Computed values

Compound, Space group, System, Functional, Volume [Å³/atom], lab value
gallium arsenide, P42/mnm, ε_biax = +3.6% in the (001) plane, AM05, 25.4, unstrained GaAs (F-43m): volume = 22.59 Å³/atom (diffraction)
CaPbC4N4S4, C2, -, BEEF-vdW, 19.6, -
MgLa2Y, P4/mmm, -, r²SCAN, 33.4, -
W2SeSO8, Cm, -, GGA-PBEsol, 13.1, -